Task: estimate the r2SCAN+rVV10 result for LiCaAs (#62).
Answer: cell volume per atom 20.2 Å3/atom

Q: What does r²SCAN give for Ni3CdN (Pm-3m)?
A: The bulk modulus K is 203 GPa.

Task: estimate the r²SCAN result for Magnéli phase V4O7.
Answer: largest atom-resolved magnetic moment 1.29 μ_B, saturation magnetization 0.64 T, magnitude of the spin polarization at the Fermi level 100 % and energy by which FM order is favored over the best competing order 28 meV per magnetic atom

Task: estimate the AFQMC on the volume (against r2SCAN+rVV10) result for CuPt-ordered Ga0.5Al0.5As.
Answer: ΔV/V (AFQMC − DFT) 0.6 %

Q: What does r2SCAN+U give for NiPtF6 (#148)?
A: The largest atom-resolved magnetic moment is 1.74 μ_B, the saturation magnetization is 0.24 T and the energy by which FM order is favored over the best competing order is 1 meV per magnetic atom.
Experimentally, it has a saturation moment per atom of 0.136 μB (LiSbF6 type, 4.2 K, magnetization vs 1/H).

Task: estimate the r²SCAN result for the (100) surface of Sc6MgNi2 (Immm) (no spin).
Answer: E_vac − EF 3.01 eV

Task: estimate the r²SCAN result for LiAsO3 (R3c).
Answer: cell volume per atom 8.5 Å3/atom
Experimentally, LiAsO3 (R-3) has a volume of 9.48 Å³/atom (diffraction).

Q: What does derived from G0W0@HSE06 give for In2GeTe (#122)?
A: The ΔEg (G₀W₀ − HSE06) is 0.08 eV.

Q: What does r²SCAN give for the Ca2Pd3Cu (02-21) surface (#166)?
A: The γ_surf is 1.20 J/m².

Task: estimate the r²SCAN result for Hf2Co17 (#166).
Answer: cell volume per atom 11.9 Å3/atom

Q: What does r²SCAN give for the Ti2Mn3Si (10-10) surface (#194)?
A: The E_vac − EF is 4.40 eV.

Task: estimate the r2SCAN+rVV10 result for Cs2SnO2 (#2).
Answer: D_calc 5.06 g/cc, energy relative to competing phases -12 meV per atom and cohesive energy (E_coh) 3.70 eV atom⁻¹

Task: estimate the r²SCAN result for W2FeB2 (#127).
Answer: D_calc 14.07 g/cc, energy relative to competing phases -27 meV per atom, cohesive energy (E_coh) 6.97 eV atom⁻¹ and density of states at the Fermi level 0.35 per eV per atom

Task: estimate the r²SCAN result for Fe5GaGe2 (#139).
Answer: D_calc 7.98 g/cc, energy relative to competing phases 104 meV per atom, cohesive energy (E_coh) 4.23 eV atom⁻¹ and density of states at the Fermi level 0.54 per eV per atom

Q: What does r²SCAN give for the Fe3C-type Pt3Si (101) surface?
A: The E_vac − EF is 5.40 eV.

Q: What does r²SCAN give for Mn2FeAsO6 (#14)?
A: The net spin moment is 0.50 μ_B/atom.

Task: estimate the r²SCAN result for the Er3Co2Ga4 (11-20) surface (#174).
Answer: γ_surf 1.48 J/m²

Q: What does r2SCAN+rVV10 give for the KSbS2 (001) surface (#15)?
A: The γ_surf is 0.26 J/m².

Q: What does PBEsol+DMFT at 600 K give for melilite-type Ba2CoGe2O7?
A: The proportion of states on the magnetic ions at that gap's poorer edge is 12 %.

Q: What does r²SCAN give for Ti2Pd2Cu (#63)?
A: The cell volume per atom is 14.9 Å3/atom.

Q: What does r²SCAN give for TaCo3 (#166)?
A: The ΔEf is -0.08 eV atom⁻¹.

Task: estimate the r2SCAN+DMFT at 600 K, paramagnetic result for Ruddlesden–Popper Sr3V2O7 (I4/mmm) (double counting: following, kelvin: 600).
Answer: DMFT-calculated electronic gap of the paramagnet 0.0 eV

Q: What does r2SCAN+rVV10 give for BaZnOSe (P63mc)?
A: The bulk modulus K is 59 GPa.

Q: What does r²SCAN give for Cr5GeB2 (#140)?
A: The net spin moment is 0.00 μ_B/atom.